Simulation summary

compound; space group; system; method; remark; result; lab value
AuCeGe; P6₃mc, no. 186; (11-20) in-plane biaxial strain of -0.8%; GGA-PBEsol; -; V/N 21.6 Å³/atom; unstrained AuCeGe (P63mc): volume = 22.79 Å³/atom (diffraction)
Zr₃Sr₄O₁₀; I4/mmm, no. 139; -; rigid-ion Morse (force field); -; "G_VRH 79.94 GPa; polycrystalline Young's modulus (Hill) 203.3 GPa; C11 353.7 GPa; C12 59.90 GPa; C13 60.04 GPa; C33 275.5 GPa"; -
PbSnCa₂AsP; P4mm, no. 99; (001) in-plane biaxial strain of +1%; r2SCAN meta-GGA; -; strain perpendicular to the (001) plane -0.402 %; -
Zr3Cr2Cu; Cmmm; -; PET-OMat-S (machine-learned potential); -; bulk modulus B 93 GPa; -
Sn₃In₂Pd₃; R-3m, no. 166; under 20 GPa pressure; GGA-PBEsol; -; V/N 17.1 Å³/atom; -
Cd₂As₃I; C2/c, no. 15; (010) in-plane biaxial strain of +1%; r2SCAN meta-GGA; -; "d_max from Cd to its first coordination shell 3.018 Å; strain perpendicular to the (010) plane -0.824 %"; -
PbSi₆CGe₆; Cm, no. 8; -; r2SCAN meta-GGA; -; enthalpy of formation 0.20 eV/atom; -
TaAu₃S₃Te; R3m, no. 160; -; GGA-PBEsol; -; "calculated density 7.956 g/cm3; average nearest-neighbor distance ⟨dNN⟩ 2.431 Å; lattice parameter a 8.581 Å; unit-cell parameter c 9.777 Å; average nearest-neighbor distance at the 6-coordinate Au site 2.682 Å"; -
rock-salt scandium phosphide; -; -; HSE06 hybrid DFT; without LO-TO splitting; highest Γ-point phonon frequency 301 1/cm; -
HgIrLi2; I4/mmm; -; r2SCAN meta-GGA; doubtful; mean carrier speed at the Fermi energy 6.660 10⁵ m/s; -
InPbS3; C2/m; -; rev-vdW-DF2; -; D(E) averaged from about 0.2 eV below to about 0.2 eV above EF 0.171 states/eV per atom; -
ScB6As7; R3; -; GGA-PBEsol; -; "min. optical phonon freq. at Γ (imag. as negative) 70.06 1/cm; direction-averaged optical dielectric constant 12.55; direction-averaged n(0) 3.542"; -
InPu; P4/mmm, no. 123; -; WC; -; "D(E) averaged from about 0.4 eV below to about 0.4 eV above EF 2.328 states/eV per atom; spin polarisation of the electronic states near the Fermi level 78.07 %; maximum atom-resolved spin moment 5.119 μB"; -
LiLa2O3H; Immm; +1.5% shear strain between [100] and [010]; HSE06 hybrid DFT; -; "calculated min. direct gap 4.001 eV; harmonic average of the effective mass of holes over crystal directions 0.893 m0; strain energy per atom 0.532 meV/atom; shear stress 0.955 GPa"; -
PdSrSb₃; I4mm, no. 107; -; AM05; -; V/N 27.0 Å³/atom; -
CrTi₃Ge₄; R-3m, no. 166; -; GGA-PBEsol; -; enthalpy of formation -0.35 eV/atom; -
tetragonal Mn₂Ca₃O₇; -; -; r2SCAN meta-GGA; not the ground state; enthalpy of formation -2.71 eV/atom; -
CuCo₃TaTi; R3m, no. 160; -; EAM (force field); without LO-TO splitting; highest Γ-point phonon frequency 414 1/cm; -
Au4AlGa3Te8; P1; -; GGA-PBEsol; -; calculated bandgap energy 0.77 eV; -
ZnIn2GeAs4; I-42m; -; HSE06 hybrid DFT; -; calculated bandgap energy 0.65 eV; -
AuRh₈; I4/mmm, no. 139; (001) in-plane biaxial strain of -3%; r2SCAN meta-GGA; -; "D(E) averaged from about 0.2 eV below to about 0.2 eV above EF 1.490 states/eV per atom; ⟨σ∥⟩ (tension positive) -13.88 GPa"; -
MoRh5; Cmmm; -; HSE06 hybrid DFT; -; D(E) averaged from about 0.2 eV below to about 0.2 eV above EF 0.497 states/eV per atom; -
CdZr₂N; Cmcm, no. 63; cell parameters taken from Zr₂ZnN; r2SCAN meta-GGA; -; bulk modulus B 201 GPa; -
Sc9Al3SO2; P-3m1; -; vdW-DF3-opt1; -; V/N 17.8 Å³/atom; -